{"compound": "W-Re compound WRe7", "space_group": "#47", "method": "SevenNet-0 (machine-learned potential)", "mean atomic volume [Å³/atom]": 15.2}
{"compound": "Zr-Cu-In-Bi compound ZrCuInBi", "space_group": "#129", "system": "+2% biaxial strain in the (001) plane", "method": "GGA-PBE", "electronic DOS in a window of about ±0.2 eV centered on the Fermi energy [states/eV per atom]": 0.491, "elastic strain energy [meV atom⁻¹]": 6.309}
{"compound": "Ge4SSe3", "space_group": "#6", "system": "-0.5% biaxial strain in the (001) plane", "method": "rev-vdW-DF2", "a-axis lattice constant [Å]": 4.351, "lattice parameter b [Å]": 3.823, "lattice constant c [Å]": 10.95, "D_calc [g/cm^3]": 5.104, "mean nearest-neighbour (NN) spacing [Å]": 2.540, "distance from germanium to the closest atom in its first coordination shell [Å]": 2.435}
{"compound": "BaAlGeH", "space_group": "#156", "system": "-1.5% uniaxial strain along [0001]", "method": "LDA", "elastic strain energy [meV atom⁻¹]": 0.806, "σ_uniaxial (tensile > 0) [GPa]": -0.849}
{"compound": "VTiTaC3", "space_group": "I4mm", "system": "+1.6% biaxial strain in the (001) plane, other dimensions held", "method": "r²SCAN", "electronic DOS in a window of about ±0.2 eV centered on the Fermi energy [states/eV per atom]": 0.438}
{"compound": "calcium gadolinium gallium arsenide (Ca2GdGaAs3)", "space_group": "#62", "method": "PBE+U", "enthalpy of formation [eV per atom]": -0.98}
{"compound": "GeBi3SbTe7", "space_group": "#156", "system": "at 1 GPa", "method": "LDA (VWN)", "remark": "doubtful: the gap is so narrow that the bands may be inverted", "electron band mass [m₀]": 0.10}
{"compound": "magnesium lead oxide (MgPbO3)", "space_group": "#62", "system": "at 5 GPa", "method": "PET-OMAD-S+D3(BJ) (machine-learned potential)", "ΔH relative to R3c [meV atom⁻¹]": 106.1}
{"compound": "In2PSb", "space_group": "#160", "method": "revPBE+D3(BJ)", "electronic DOS in a window of about ±0.2 eV centered on the Fermi energy [states/eV per atom]": 0.041, "VRH shear modulus G [GPa]": 22.76, "E_VRH [GPa]": 59.52, "C11 [GPa]": 85.65, "C12 [GPa]": 36.06, "C13 [GPa]": 30.76}
{"compound": "Ga3AlAs3P", "space_group": "#6", "method": "B3PW91", "calculated minimum direct band gap [eV]": 2.083}
{"compound": "TaSi5C6", "space_group": "#156", "method": "GFN1-xTB (tight binding)", "electronic DOS in a window of about ±0.4 eV centered on the Fermi energy [states/eV per atom]": 0.228, "VRH shear modulus G [GPa]": 102.0, "E_VRH [GPa]": 259.2, "C11 [GPa]": 350.5, "C12 [GPa]": 124.0, "C13 [GPa]": 87.74}
{"compound": "SbIn2Bi3", "space_group": "#187", "system": "+3% biaxial strain in the (10-10) plane", "method": "GGA-PBE", "lattice constant c [Å]": 12.42, "D_calc [g/cm^3]": 8.258, "mean nearest-neighbour (NN) spacing [Å]": 3.172, "distance from antimony to the closest atom in its first coordination shell [Å]": 3.172, "d_max from Sb to its first coordination shell [Å]": 3.227, "relative change in the (10-10) interplanar spacing [%]": -4.592}
{"compound": "AlBN2", "space_group": "#156", "method": "MACE-MPA-0 (machine-learned potential)", "mean atomic volume [Å³/atom]": 8.2}
{"compound": "cubic yttrium oxyfluoride", "space_group": "#216", "method": "SevenNet-l3i5 (machine-learned potential)", "mean atomic volume [Å³/atom]": 13.4, "lab value": "YOF (R-3m): volume = 13.10 Å³/atom (diffraction)"}
{"compound": "ScNbSn2", "space_group": "Pmn21", "method": "PET-OMat-S (machine-learned potential)", "B0 [GPa]": 91}
{"compound": "Ti-Mo-Co compound Ti3Mo3Co7", "space_group": "#160", "method": "r²SCAN", "electronic DOS in a window of about ±0.4 eV centered on the Fermi energy [states/eV per atom]": 1.280}
{"compound": "YInBN3", "space_group": "C2/m", "method": "GGA-PBE", "electronic DOS in a window of about ±0.4 eV centered on the Fermi energy [states/eV per atom]": 0.052}
{"compound": "V3As2Se3", "space_group": "#189", "method": "PET-OMat-S (machine-learned potential)", "remark": "not the ground state", "mean atomic volume [Å³/atom]": 17.8}
{"compound": "Sc2TlPAs2", "space_group": "#187", "method": "WC", "electronic DOS in a window of about ±0.2 eV centered on the Fermi energy [states/eV per atom]": 0.324}
{"compound": "Sn2GeSiO8", "space_group": "#35", "system": "+3% biaxial strain in the (010) plane", "method": "revPBE", "calculated minimum direct band gap [eV]": 0.379}
{"compound": "GeS (germanium monosulfide)", "system": "two-dimensional (2D) nanosheet", "method": "GGA-PBEsol", "electron affinity χ [eV]": 3.48}
{"compound": "Ba4AlFeNb2O12", "space_group": "#38", "system": "+4.5% uniaxial strain along [010]", "method": "GGA-PBE", "remark": "doubtful", "d_max from Ba to its first coordination shell [Å]": 3.058}
{"compound": "B2 CoFe", "method": "GGA-PBEsol", "total magnetic moment per atom [μB per atom]": 2.26, "lab value": "saturation moment per atom = 2.42 μB (ordered alloy)"}
{"compound": "lead zirconium titanium oxide (Pb3ZrTi2O9)", "space_group": "#6", "system": "+3.6% biaxial strain in the (001) plane", "method": "MACE-MPA-0+D3(BJ) (machine-learned potential)", "mean atomic volume [Å³/atom]": 14.3}